compound	space group	functional	energy of formation [eV/atom]	experiment
Al3Te5	P21/c, no. 14	r2SCAN meta-GGA	-0.44	-
Mg3WO6	P21/c, no. 14	r2SCAN+U	-2.72	-
La2Mg	I4/mmm, no. 139	r2SCAN meta-GGA	-0.09	-
KTlS	Pnma, no. 62	DFT (PBEsol)	-0.72	-
Ti4NbC3N2	R3m, no. 160	r2SCAN meta-GGA	-1.31	-
TiCuSiTe	P4/nmm, no. 129	r2SCAN meta-GGA	-0.29	-
Cu2GaAlO4	R-3m, no. 166	r2SCAN meta-GGA	-1.89	-
LiGe3As3	C2/m, no. 12	r2SCAN+rVV10	-0.17	-
LaMg12	I4/mmm, no. 139	r2SCAN meta-GGA	-0.07	-
YTc4Si2	Cmmm, no. 65	r2SCAN+rVV10	-0.56	-
LiMgGa10O16	C2221, no. 20	DFT (PBEsol)	-1.99	-
CuAsS2	R-3	r2SCAN+rVV10	-0.17	-
tungstia	P6, no. 168	HSE06 hybrid DFT	-2.11	WO3 (P21/c): formation enthalpy -842.9 kJ/mol
Cs2PbSbF	R3m, no. 160	r2SCAN+rVV10	-1.41	-
Co2Ni	Cmcm, no. 63	r2SCAN meta-GGA	-0.01	-
Ti6CrFe14AlSi6	R-3, no. 148	r2SCAN meta-GGA	-0.43	-
K2BaMo2O8	R3m, no. 160	r2SCAN+rVV10	-2.53	-
HfTa6TeO20	P-4m2, no. 115	HSE06 hybrid DFT	-2.69	-
scandium orthoaluminate	P63/mmc, no. 194	r2SCAN meta-GGA	-3.56	-
Zr2Ru3SiTe	R3m, no. 160	revTPSS	-0.66	-
YAu8Sc7S16	Pm, no. 6	r2SCANh	-1.41	-
Mg2Hf2Te4IBr3	P3m1, no. 156	r2SCAN+rVV10	-1.27	-
Ta3V2SiC	Fd-3m, no. 227	DFT (PBEsol)	-0.52	-
Co2FeSi	Fm-3m	r2SCAN meta-GGA	-0.42	formation enthalpy -154 kJ/mol (powder, 298 K, high-temperature direct synthesis calorimetry)